First-principles data

bond-order (force field) predicts that ordered Zn$_{0.5}$Cd$_{0.5}$Te (space group R3m) has a volume of 31 Å³/atom.
PBE+D3(BJ) gives ordered Cd$_{0.5}$Zn$_{0.5}$S (space group P3m1) a volume of 22 Å³/atom.
PBE+D3(BJ) predicts that BiSb$_3$S$_3$Te$_3$ (space group R3m) (-3% uniaxial strain parallel to [100]) has a volume of 28 Å³/atom.
GGA-PBEsol predicts that KYO$_2$ (space group R$\bar{3}$m) has a volume of 16 Å³/atom.
PBE+D3(BJ) gives 1T-PtTe$_2$ (P = 3 GPa) a volume of 23 Å³/atom. In the lab, PtTe2 (P-3m1) at ambient pressure shows a volume of 24.43 Å³/atom (diffraction).
SevenNet-0 (machine-learned potential) predicts that PdAu$_4$Cu$_3$Sn$_4$ (space group C2/m) (-2.4% uniaxial strain parallel to [001]) has a volume of 19 Å³/atom.
MACE-MPA-0+D3(BJ) (machine-learned potential) gives CdZnSn$_2$O$_6$ (space group R3) (-0.75% biaxial strain parallel to (10$\bar{1}$0)) a volume of 12 Å³/atom.
GGA-PBE gives L12 Fe$_3$Pt (space group Pm$\bar{3}$m) (+1% biaxial strain parallel to (001)) a volume of 13 Å³/atom. As measured, unstrained Fe3Pt (Pm-3m) has a volume of 12.97 Å³/atom (diffraction).
GGA-PBEsol gives Heusler YbAu$_2$In (remark: doubtful) a volume of 20 Å³/atom. Measurements on it find a volume of 20.18 Å³/atom (diffraction).
MACE-MPA-0 (machine-learned potential) predicts that MnFePd2 (space group Pmmm) (remark: not the ground state) has a volume of 15 Å³/atom.
MACE-MPA-0 (machine-learned potential) predicts that TaNb2P3 (space group Fdd2) has a volume of 16 Å³/atom.
DFT-LDA predicts that AgCu$_2$Sn (space group P$\bar{6}$m2) (+0.8% biaxial strain parallel to (0001)) has a volume of 17 Å³/atom.
CHGNet 0.3.0 (machine-learned potential) gives MoF$_3$ (space group R$\bar{3}$c) a volume of 16 Å³/atom. In the lab, it shows a volume of 14.10 Å³/atom (diffraction).
r²SCAN gives C15 ScAl$_2$ (space group Fd$\bar{3}$m) a volume of 18 Å³/atom.
SevenNet-l3i5 (machine-learned potential) predicts that TiCrCN (space group R3m) (remark: not the ground state) has a volume of 9 Å³/atom.
AM05 predicts that CsLiCrO$_4$ (space group F$\bar{4}$3m) (+3% biaxial strain parallel to (111)) has a volume of 21 Å³/atom.
GGA-PBEsol gives ZrTiN$_2$O (space group Cm) (+1.6% uniaxial strain parallel to [100]) a volume of 11 Å³/atom.
PET-MAD-S 1.6 (machine-learned potential) predicts that ZrTa2Nb3N6 (space group C2/m) has a volume of 11 Å³/atom.
optB88-vdW predicts that AlB3N2P2 (space group Pmm2) has a volume of 14 Å³/atom.
rigid-ion Morse (force field) gives Sr$_3$ZrTi$_2$O$_9$ (space group P4/mmm) (+1.5% biaxial strain parallel to (001)) a volume of 13 Å³/atom.
PET-OMat-S (machine-learned potential) gives Ti2TaW3 (space group P3m1) a volume of 17 Å³/atom.
GFN1-xTB (tight binding) gives In$_2$Ga$_3$AlN$_6$ (space group Cm) a volume of 14 Å³/atom.
r2SCAN+D3(BJ) gives MoSeS (space group P$\bar{3}$m1) (+0.8% biaxial strain parallel to (0001)) a volume of 19 Å³/atom.
PBE+D3(BJ) predicts that MgCdPI (space group P3m1) (+1% biaxial strain parallel to (0001)) has a volume of 31 Å³/atom.